{"formula": "CuPt-ordered InGaP2", "sg": "R3m", "xc": "PBE+D3(BJ)", "volume [Å³ per atom]": 23}
{"formula": "ScFe2Al2O7", "sg": "C2/c", "xc": "PBE+U", "volume [Å³ per atom]": 13}
{"formula": "eta-AuSn4", "sg": "Ccce", "case": "+0.8% biaxial strain in the (010) plane", "xc": "DFT (PBE)", "volume [Å³ per atom]": 26, "lab value": "unstrained AuSn4 (Aea2): volume 24.84 Å³/atom (diffraction)"}
{"formula": "NaCl-type cesium fluoride", "case": "pressure: 2 GPa", "xc": "r²SCAN+rVV10", "volume [Å³ per atom]": 25, "lab value": "CsF (Fm-3m) at ambient pressure: volume 27.11 Å³/atom (diffraction)"}
{"formula": "Zr2Pd5Zn5 intermetallic", "sg": "Cm, no. 8", "xc": "DFT (PBE)", "volume [Å³ per atom]": 16}
{"formula": "In5PAs2Sb2", "sg": "R3m, no. 160", "case": "(0001)-plane biaxial strain: +2%", "xc": "MACE-MPA-0 (machine-learned potential)", "volume [Å³ per atom]": 32}
{"formula": "iron nickel boride (FeNiB2)", "sg": "Amm2, no. 38", "case": "(001)-plane biaxial strain: -1.5%", "xc": "MACE-MPA-0 (machine-learned potential)", "volume [Å³ per atom]": 8}
{"formula": "palladium arsenide (PdAs)", "sg": "Cmc21, no. 36", "xc": "PET-OMat-S (machine-learned potential)", "volume [Å³ per atom]": 18}
{"formula": "chalcopyrite zinc germanium arsenide", "sg": "I-42d, no. 122", "xc": "DFT (r2SCAN)", "volume [Å³ per atom]": 22, "lab value": "volume 22.40 Å³/atom (diffraction)"}
{"formula": "CoPt3Cu2", "sg": "P3m1", "case": "-3% biaxial strain in the (11-20) plane", "xc": "DFT (PBEsol)", "volume [Å³ per atom]": 13}
{"formula": "Sr2RuNbO6", "sg": "C2/m", "case": "-2% uniaxial strain along [010]", "xc": "SevenNet-0 (machine-learned potential)", "volume [Å³ per atom]": 13}
{"formula": "Ga3PAs2", "sg": "P3m1", "xc": "AM05", "volume [Å³ per atom]": 22}
{"formula": "AgLiB2Si2", "sg": "P-3m1, no. 164", "case": "pressure: 3 GPa", "xc": "BLYP", "volume [Å³ per atom]": 14}
{"formula": "Ga3AlAs4", "sg": "P3m1", "xc": "GFN1-xTB (tight binding)", "volume [Å³ per atom]": 23}
{"formula": "lithium strontium gallium phosphide (LiSrGaP2)", "sg": "I-4m2, no. 119", "case": "+2% uniaxial deformation along [110]", "xc": "WC", "volume [Å³ per atom]": 20}
{"formula": "CuZr", "sg": "Cmcm", "case": "+3% biaxial strain in the (100) plane", "xc": "DFT (r2SCAN)", "volume [Å³ per atom]": 18}
{"formula": "silicon-II", "case": "+1.2% uniaxial deformation along [110]", "xc": "DFT (PBEsol)", "volume [Å³ per atom]": 15, "lab value": "unstrained Si (Fd-3m): volume 20.02 Å³/atom (300 K, diffraction)"}
{"formula": "InMgB2C2", "sg": "Pmm2, no. 25", "xc": "DFT (PBEsol)", "volume [Å³ per atom]": 12}
{"formula": "Ti3Ni3Al2", "sg": "Pm", "case": "-2% uniaxial strain along [001]", "xc": "DFT (PBEsol)", "volume [Å³ per atom]": 13}
{"formula": "sodium magnesium arsenide (NaMgAs)", "sg": "P4/nmm, no. 129", "case": "(001)-plane biaxial strain: -2.4%", "xc": "DFT (PBE)", "volume [Å³ per atom]": 23, "lab value": "unstrained NaMgAs (P4/nmm): volume 23.26 Å³/atom (diffraction)"}
{"formula": "gallium aluminum nitride (GaAlN2)", "sg": "P3m1, no. 156", "case": "(0001)-plane biaxial strain: +1.5%", "xc": "DFT (PBEsol)", "volume [Å³ per atom]": 11}
{"formula": "HfTa intermetallic", "sg": "R-3m, no. 166", "xc": "DFT (PBEsol)", "volume [Å³ per atom]": 20}
{"formula": "sodium hydroxide", "sg": "Pbcm, no. 57", "xc": "DFT (PBEsol)", "volume [Å³ per atom]": 10, "lab value": "NaOH (P21/m): volume 10.98 Å³/atom (diffraction)"}
{"formula": "tetragonal zirconium trialuminide", "xc": "DFT (r2SCAN)", "volume [Å³ per atom]": 17, "lab value": "volume 17.28 Å³/atom (diffraction)"}
{"formula": "rocksalt magnesium selenide", "xc": "PET-MAD-S 1.6 (machine-learned potential)", "volume [Å³ per atom]": 21}
{"formula": "Li2Zn2PAs", "sg": "R3m", "case": "+2.4% biaxial strain in the (0001) plane", "xc": "CHGNet 0.3.0 (machine-learned potential)", "volume [Å³ per atom]": 17}
{"formula": "LaCa2GeP", "sg": "P4mm, no. 99", "xc": "DFT (PBEsol)", "volume [Å³ per atom]": 32}
{"formula": "La2Na2Si3O10", "sg": "I4/mmm, no. 139", "xc": "DFT (r2SCAN)", "volume [Å³ per atom]": 11}
{"formula": "cadmium indium gallium oxide (Cd2InGaO5)", "sg": "P63/mmc, no. 194", "case": "(10-10)-plane biaxial strain: -0.8%", "xc": "MACE-MPA-0 (machine-learned potential)", "volume [Å³ per atom]": 14}
{"formula": "CoAuAg2", "sg": "Pmm2", "xc": "optB88-vdW", "volume [Å³ per atom]": 16}
{"formula": "iridium cobalt nickel silicide (IrCoNi2Si4)", "sg": "Pm, no. 6", "case": "(001)-plane biaxial strain: -1.5%", "xc": "MACE-MPA-0 (machine-learned potential)", "volume [Å³ per atom]": 12}
{"formula": "MgAl3B8", "sg": "Pmmm", "case": "+2.4% biaxial strain in the (001) plane", "xc": "DFT (PBEsol)", "volume [Å³ per atom]": 9}